DFT results

crystal, space group, system, experiment, theory, remark, computed smallest direct gap [eV]
WSe2, -, sheet, -, DFT-PBE, -, 1.556
ZrS2, -, "isolated sheet, both in-plane lattice constants changed by -1%", -, DFT-PBE, -, 1.683
B2NP, P-6m2, -, -, DFT-HSE06, -, 0.855
PbGe2SiO8, Imm2, under an applied pressure of 4 GPa, -, DFT (LDA), -, 1.360
PbSnO3, Pm-3m, at the lattice parameters of PbTiO3, "unstrained PbSnO3 (Fd-3m): band gap 2.8 eV (powder, UV-vis diffuse reflectance)", DFT-PBEsol, -, 2.928
Zn5S3Te2, C2, under uniaxial strain of +3% in the [010] direction, -, HSE06@PBE, -, 2.445
In5S5Cl, P21/m, -, -, DFT-PBE, -, 1.356
In6TeS2Se3, -, "isolated sheet, both in-plane lattice constants changed by +2.4%", -, HSE06@PBE, -, 1.765
3R-WS2, R3m, -, "smallest direct gap 2.06 eV (3R, 77 K, A exciton transition energy, exciton binding not added)", GW (G0W0@PBE), -, 2.407
MgCo2O4, Pmmn, ε_biax = -3.6% in the (100) plane, -, r2SCANh, -, 2.845
Al3InN4, Cm, under uniaxial strain of -1.5% in the [010] direction, -, HSE06@PBE, -, 3.433
Ba2ZrTiO6, Fm-3m, "ε = +3% along [001], all other strain components zero", -, DFT (LDA), -, 2.239
In3P2As, Pmm2, +1% biaxial strain in the (001) plane, -, PBE0, -, 1.550
Sn5Si3, P-43m, -, -, DFT-r2SCAN, doubtful: the gap is so narrow that the bands may be crossed or inverted, 0.132
α-Si3N4, P31c, "biaxially strained by +1% in the (11-20) plane, cell otherwise fixed", "unstrained Si3N4 (P31c): optical gap 5.6 eV (powder, diffuse reflectance edge)", HSE06+D4, -, 6.169
PbSe, P63/mmc, -, "PbSe (rocksalt, Fm-3m): smallest direct gap 0.29 eV (300 K)", HSE06@PBE, -, 1.566
WMoS4, P-6m2, under uniaxial strain of +2.4% in the [0001] direction, "unstrained WMoS4 (alloy, P63/mmc): smallest direct gap 1.92 eV (80 K, reflectance)", GFN1-xTB (tight binding), doubtful: it relaxed to a cell whose proportions differ from the given one's by over 8%, 1.050
SnSiO4, C2, under uniaxial strain of +1% in the [001] direction, -, DFT-PBEsol, -, 2.986
defect chalcopyrite CdAl2Te4, -, ε_biax = -3% in the (001) plane, -, RPBE+D3, -, 2.105
β-CuCl, -, -, "CuCl (F-43m): band gap 3.39 eV (low temperature, exciton energy plus binding energy, exciton spectroscopy)", r2SCANh, -, 1.866
Al5BN6, P3m1, under an applied pressure of 7.5 GPa, -, PBE0@PBE, -, 6.570
4H-SiC, -, under an applied pressure of 6 GPa, "SiC (3C, F-43m) at ambient pressure: smallest direct gap 6.0 eV (298 K)", HSE06@PBE, -, 4.457
Rb2PbCdCl6, P4/mmm, under an applied pressure of 4.5 GPa, -, DFT-PBE, -, 1.821
Hf3ZrO8, P1, "biaxially strained by +1.5% in the (001) plane, cell otherwise fixed", -, HSE06@PBE, -, 6.280